Computed values

NiSO4 in Cmcm; RPBE; a-axis length: 5.262 angstrom; b: 8.092 angstrom; unit-cell parameter c: 6.603 angstrom; vs lab value: a = 5.155, b = 7.842, c = 6.338 Å (diffraction, on the paper's own axes)
tetragonal AuCsI3 perovskite; DFT (PBEsol); a-axis length: 8.144 angstrom; unit-cell parameter c: 11.928 angstrom; vs lab value: a = 8.284, c = 12.092 Å (297 K, diffraction)